1. Rb2TiI4F2 (C2/m): r2SCAN+rVV10 mean Rb Bader volume 29.5 Å^3, mean Ti Bader volume 9.0 Å^3, mean I Bader volume 50.6 Å^3, mean F Bader volume 18.6 Å^3
2. Bi2MnGeS6 (R3): r²SCAN magnitude of the Ge quadrupole coupling constant 3.03 MHz, max. NQR freq. (Ge) 0.495 MHz
3. Y3Au2Zn3 (Cmcm): r²SCAN imaginary dielectric function ε2 (interband only) at 3 eV 6.9, imaginary dielectric function ε2 (interband only) at 5 eV 7.1
4. K2Ag2SiS4 (Fddd): HSE06 theoretical min. direct gap 3.32 eV, theoretical band gap including spin-orbit coupling 3.31 eV
5. BaPbO3 (barium metaplumbate) (Imma): r²SCAN atomic volume 15.8 Å3/atom; vs experiment: volume = 15.44 Å³/atom (diffraction)
6. SrMg2PtZn intermetallic (I4mm): r²SCAN N(EF) including spin-orbit coupling 0.44 per eV per atom
7. RhPt5Zn6 intermetallic (P2/m): r²SCAN mean Rh Bader volume 16.1 Å^3, mean Pt Bader volume 18.3 Å^3, mean Zn Bader volume 10.1 Å^3
8. CaMgIn3 intermetallic (I-4m2): r²SCAN principal EFG component Vzz at the Ca site 1.02 ×10²¹ V/m², EFG asymmetry parameter η at the Ca site 0.00, magnitude of the Ca quadrupole coupling constant 1.00 MHz, max. NQR freq. (Ca) 0.215 MHz, principal EFG component Vzz at the Mg site -0.92 ×10²¹ V/m², EFG asymmetry parameter η at the Mg site 0.00
9. ordered Ta0.375Nb0.625 (P4/mmm): r²SCAN 400–700 nm absorption cross section per volume of a sphere in water in the small-particle limit 15 μm²/μm³, 700–1350 nm absorption cross section per volume of a sphere in water in the small-particle limit 4.4 μm²/μm³
10. HgTcO4F (C2/m): HSE06 theoretical band gap 3.74 eV
11. Ru5Si3 (Pbam): r²SCAN intraband plasma frequency 3.05 eV, root-mean-square Fermi velocity 2.63 ×10⁵ m/s, figure of merit ρ0λ 15.8 ×10⁻¹⁶ Ω m², lowest plasma frequency ωp 2.40 eV, largest principal plasma frequency 4.01 eV, ρλ along the most favorable axis 10.1 ×10⁻¹⁶ Ω m²
12. C14 Laves phase ScRe2: r²SCAN formation energy -0.38 eV atom⁻¹